L21 Ni2ZrSn / vdW-DF-cx / volume: 15 Å³ per atom [lab value: volume 15.38 Å³/atom (diffraction)]